Calculated properties

FeNi2 (Cmmm), +1.5% biaxial strain in the (100) plane, other dimensions held by PBE -> net magnetic moment 1.4 μB per atom [measured: unstrained FeNi2 (alloy, Fm-3m): saturation moment per atom = 1.444 μB (2 K, SQUID)]
ScBi2FeO6 (R3), +1% biaxial strain in the (0001) plane, other dimensions held by PBE -> net magnetic moment 0.5 μB per atom
TiV2NbO8 (Pm), -1% biaxial strain in the (010) plane by PBEsol -> net magnetic moment 0.2 μB per atom
Ge2VSbTe5 (P3m1), +0.8% biaxial strain in the (0001) plane by revPBE -> net magnetic moment 0.2 μB per atom
Cl2CrH12IP4 (C2/m) by LDA -> net magnetic moment 0.1 μB per atom
Fe3Pb2 (R-3m) by MS2 -> net magnetic moment 1.4 μB per atom
rutile vanadium(IV) oxide by LDA -> net magnetic moment 0.0 μB per atom
CdI2-type ferrous iodide, +1% [11-20] uniaxial strain by r²SCAN+rVV10 -> net magnetic moment 0.0 μB per atom